Calculated properties

CaMgIn (space group P-62m), wavelength: 300, thickness: 10 by PBEsol → lowest of the three principal plasma energies 1.18 eV, ratio of the second-largest to the largest principal plasma energy 0.21, optical reflectivity at a wavelength of 300 nm 60 %, negative of the ratio of the real to the imaginary part of the permittivity at 300 nm 1.11, perceptual lightness L* 84, redness (a*) 2
CeCu2P2 (space group P-3m1), temperature: 600, doping: 21 by r²SCAN → two-signed thermoelectric power at T = 600 K -258 uV/K
LiHgB3O6 (space group P2_1/c) by HSE06 → magnetic moment 0.00 Bohr magnetons per atom
CaYNiH5 (space group I4mm) by r²SCAN → crystal density 4.04 g/cm³, E_hull (compound itself excluded from the hull) 36 meV per atom, E_coh 3.40 eV atom⁻¹, total density of states (TDOS) at E_F 0.10 per eV per atom
cesium hexafluorotantalate(V) (space group R-3) by r²SCAN → ε_s 5.7
chalcopyrite copper gallium disulfide (space group I-42d), temperature: 300 by Boltzmann equation in r²SCAN → r2SCAN direction-averaged lattice thermal conductivity κ_L at 300 K 11.1 W m⁻¹ K⁻¹ [experiment: thermal conductivity = 9.3 W/(m K) (295 K)]
BaMg2In2 (space group I4/mmm), wavelength: 300, thickness: 10 by PBEsol, from the optical spectrum → plasma frequency of the conduction electrons 4.54 eV
Mg3MoO6 (space group R3) by BEEF-vdW → crystal density 4.03 g/cm³